DFT results

Compound & Space group & Case & Theory & Remark & Result & measured \\
\hline
cesium gold manganese telluride CsAuMnTe2 & Cmme & up-up-down spin configuration & hybrid DFT (HSE06) & - & net magnetic moment μ 0.33 μ_B/atom & - \\
C2 N4 Si1 & Pn-3m & - & DD-PBE0 & - & threshold energy for strong absorption (10 per micrometer) 7.628 eV; reflectivity R(λ = 589 nm) 4.284 %; real refractive index (589 nm) 1.522; k at 589 nm 0.000; real refractive index (193 nm) 1.808; k at 193 nm 0.000 & - \\
Cd1 Ge1 Rb2 Te4 & I-42m & - & DFT (r2SCAN) & - & formation enthalpy -0.74 eV/atom & - \\
Mn2NbS4 & C2/m & - & SevenNet-0 (machine-learned potential) & - & atomic volume 15.8 Å³/atom & - \\
Au8In intermetallic & I4/mmm & - & rSCAN & doubtful: it includes the strain energy of another functional's geometry & formation enthalpy -0.06 eV/atom & - \\
titanium iridium oxide TiIrO3 & R3c & - & DFT (r2SCAN) & - & atomic volume 10.8 Å³/atom & - \\
Al2 In4 N5 Sb1 & P3m1 & - & DFT (LDA) & - & DOS within ~0.4 eV of E_F 0.146 states/eV per atom & - \\
ScPb2TaO6 & P21/c & - & DFT (PBEsol) & without LO-TO splitting & highest phonon wavenumber at q = 0 (without LO–TO splitting) 798 cm-1 & ScPb2TaO6 (Fm-3m): highest zone-centre phonon 830 cm⁻¹ (Raman scattering) \\
zinc tin telluride Zn4SnTe5 & Imm2 & - & PET-OMat-S (machine-learned potential) & without LO-TO splitting & highest phonon wavenumber at q = 0 (without LO–TO splitting) 176 cm-1 & - \\
B7 N4 P3 & I-4m2 & uniaxial ε_[100] = +3%, ε_⊥ = 0 & hybrid DFT (HSE06) & - & calculated energy band gap 1.43 eV & - \\
La2Cu2PbSn & P-6m2 & -1.6% biaxial strain in the (0001) plane & DFT (r2SCAN) & - & calculated energy band gap 0.00 eV & - \\
TiNi5Cu2 intermetallic & I4/mmm & +0.8% isotropic strain within the (001) plane & GAM & doubtful: the average over energy may be far from the value at the Fermi level itself, and can even change the other way & DOS within ~0.2 eV of E_F 0.620 states/eV per atom & - \\
potassium nickel bromide K2NiBr4 & I4/mmm & - & DFT (LDA) & - & net magnetic moment μ 0.06 μ_B/atom & - \\
TiNi3 intermetallic & Pmmn & - & DFT (PBEsol) & - & formation enthalpy -0.46 eV/atom & TiNi3 (P63/mmc): formation enthalpy -138.8 kJ/mol, or -0.35964 eV/atom (298 K) \\
Ta5Mn4Fe intermetallic & P4/mmm & - & hybrid DFT (HSE06) & - & formation enthalpy 0.31 eV/atom & - \\
Pt2SSe & P-4m2 & - & HSE12s & - & calculated energy band gap 1.55 eV & - \\
L12 Fe3Ga & - & ε_[111] = +0.75%, uniaxial & DFT (LDA) & - & DOS within ~0.2 eV of E_F 0.752 states/eV per atom; ⟨v_F⟩ 2.585 10⁵ m/s; spin polarization near the Fermi level 7.04 %; largest single-site spin moment (m_max) 2.191 μ_B; E_strain 0.637 meV atom⁻¹; axial stress under uniaxial loading (tensile positive) 2.532 GPa & unstrained Fe3Ga (Fm-3m): ordered moment 1.7 μB (for Fe) \\
manganese phosphide Mn3P & I-4 & uniaxial ε_[001] = +1.6%, ε_⊥ = 0 & DFT (r2SCAN) & - & DOS within ~0.4 eV of E_F 0.594 states/eV per atom; spin polarization near the Fermi level -22.82 %; largest single-site spin moment (m_max) 3.463 μ_B & - \\
C4H12I4N2 & P-1 & - & HSE06+D3 & - & cell parameter a 6.466 Å; b 7.577 Å; c-axis length 8.217 Å; ρ_calc 3.021 g/cc; mean nearest-neighbour distance 1.361 Å; smallest first-neighbour distance of carbon 1.088 Å & a = 6.515, b = 7.495, c = 8.13 Å (single crystal, 295 K, single-crystal X-ray diffraction, on the paper's own axes) \\
Se2 Te2 W1 Zr1 & P-3m1 & - & hybrid DFT (HSE06) & - & DOS within ~0.2 eV of E_F 0.283 states/eV per atom & - \\
Hf6SnSi & Pm-3 & - & PET-OMAD-S (machine-learned potential) & without LO-TO splitting & highest phonon wavenumber at q = 0 (without LO–TO splitting) 199 cm-1 & - \\
Cs2SiF6 & Fm-3m & +2% biaxial strain in the (111) plane & DFT (PBEsol) & - & E_strain 1.260 meV atom⁻¹; mean biaxial stress (tension positive) 0.504 GPa & - \\
La2MoO6 & I-42m & - & PET-OMAD-S (machine-learned potential) & - & atomic volume 16.9 Å³/atom & volume 14.85 Å³/atom (diffraction) \\
platinum nickel silicide Pt3Ni4Si & P4/mmm & 9 GPa & GAM & - & DOS within ~0.2 eV of E_F 0.984 states/eV per atom; spin polarization near the Fermi level -51.33 %; largest single-site spin moment (m_max) 0.792 μ_B & - \\